Q: What does AM05 give for trigonal YLuO3 (space group P3m1, trigonal) (+1.6% uniaxial strain along [0001])?
A: The volume is 12.8 Å³/atom.

When SrMnO3 (P63/mmc) is measured, the volume is 11.64 Å³/atom (diffraction).
Task: estimate the MACE-MPA-0 (machine-learned potential) result for 4H-SrMnO3 (remark: not the ground state).
Answer: volume 12.2 Å³/atom

Task: estimate the MACE-MPA-0 (machine-learned potential) result for rhombohedral GaAlO3 (space group R-3, rhombohedral) (-0.75% biaxial strain in the (0001) plane).
Answer: volume 9.2 Å³/atom

Experimentally, unstrained AlAs (F-43m) has a volume of 22.67 Å³/atom (diffraction).
Task: estimate the PET-MAD-S 1.6 (machine-learned potential) result for wurtzite AlAs (-3.6% uniaxial strain along [11-20]).
Answer: volume 22.5 Å³/atom

Q: What does Tersoff (force field) give for cubic ordered Ge0.125Si0.875 (space group P-43m, cubic)?
A: The volume is 20.3 Å³/atom.

Task: estimate the PET-OMat-S (machine-learned potential) result for Ti2PdNiSi4 (space group Pm).
Answer: volume 14.7 Å³/atom

Task: estimate the SevenNet-l3i5 (machine-learned potential) result for orthorhombic MgAl2HfO6 (space group Imm2, orthorhombic).
Answer: volume 9.7 Å³/atom

Q: What does r²SCAN give for hexagonal La5AgPb3 (space group P63/mcm, hexagonal) (+1.6% biaxial strain in the (10-10) plane)?
A: The volume is 33.2 Å³/atom.

Experimentally, YTe (Fm-3m) has a volume of 28.30 Å³/atom (diffraction).
Q: What does SCAN give for YTe (space group P-6m2)?
A: The volume is 29.5 Å³/atom.

In experiments on Li2AgGe (R-3m), the volume is 15.20 Å³/atom (150 K, diffraction).
Q: What does PET-OMAD-S (machine-learned potential) give for rhombohedral Li2AgGe (space group R-3m, rhombohedral)?
A: The volume is 14.8 Å³/atom.

Experimentally, unstrained K2MgH4 (I4/mmm) has a volume of 15.82 Å³/atom (diffraction).
Q: What does SevenNet-0 (machine-learned potential) give for tetragonal K2MgH4 (space group I4/mmm, tetragonal) (+3.6% biaxial strain in the (001) plane)?
A: The volume is 16.6 Å³/atom.

Task: estimate the PBE+D3(BJ) result for orthorhombic WMo2ReS8 (space group Imm2, orthorhombic).
Answer: volume 17.2 Å³/atom

Q: What does GGA-PBEsol give for orthorhombic ordered In0.4Al0.6P (space group Imm2, orthorhombic) (+1% biaxial strain in the (100) plane)?
A: The volume is 22.6 Å³/atom.

As measured, SiC (F-43m) has a volume of 10.35 Å³/atom (diffraction).
Task: estimate the Vashishta (force field) result for 3C-SiC (space group F-43m).
Answer: volume 10.3 Å³/atom

Q: What does PBE+U give for KNa7Mn2O6 (space group C2/m)?
A: The volume is 17.0 Å³/atom.

In experiments on PbBr2 (Pnma), the volume is 30.32 Å³/atom (diffraction).
Task: estimate the vdW-DF-C09 result for cotunnite-type PbBr2 (space group Pnma).
Answer: volume 29.5 Å³/atom